Task: estimate the GGA-PBEsol result for YInGa₂N₄ [I4̄] (-3.6% biaxial strain in (001), no Poisson relaxation).
Answer: E_strain 40.20 meV/atom and average in-plane normal stress (+ tensile, − compressive) -14.03 GPa

Q: What does HISS give for MnCo₂Ge [Fm3̄m]?
A: The electronic DOS in a window of about ±0.2 eV centered on the Fermi energy is 0.395 states/eV per atom, the spin polarization near E_F is -51.48 % and the highest spin magnetic moment among all atomic sites is 4.180 μ_B.
In experiments on MnCo2Ge (Fm-3m), the ordered moment is 3.25 μB (for Mn, XMCD).

Task: estimate the r²SCAN result for MgSiAs₂ [Cm].
Answer: mass density 3.571 g/cm3, ⟨d_NN⟩ 2.388 angstrom, lattice constant a 13.24 angstrom, unit cell dimension b 3.947 angstrom, c-axis lattice parameter 7.267 angstrom and conventional unit-cell parameter β 98.00 °

Task: estimate the optB86b-vdW result for BaS₂O₆ [R3] (remark: doubtful: it includes the strain energy of another functional's geometry).
Answer: enthalpy of formation -1.89 eV atom⁻¹